Calculated properties

[r²SCAN] NbP2 (P6/mmm, No. 191): density = 5.803 g/cm³, mean distance to the nearest neighbour = 2.535 Å, lattice constant a = 4.145 Å, lattice constant c = 2.979 Å, mean distance from the P site to its 3 nearest neighbours = 2.393 Å [experiment: NbP2 (C2/m): density 5.392 g/cm³ (X-ray)]
[GGA-PBEsol] antifluorite Li2Se, 2 GPa: lowest optical phonon at the zone centre (negative if imaginary) = 315.5 cm⁻¹, mean lattice thermal conductivity at 300 K = 16.07 W/(m K), mean lattice thermal conductivity at 300 K with a single isotope of each element = 18.28 W/(m K)
[GGA-PBEsol] T2-Al2MgC2: volume = 11.4 Å³/atom [experiment: volume 11.49 Å³/atom (298 K, diffraction)]
[GGA-PBEsol] cubic ZnRbF3, keeping the KZnF3 lattice: mean distance to the nearest neighbour = 2.191 Å, mean distance from the Rb site to its 12 nearest neighbours = 2.862 Å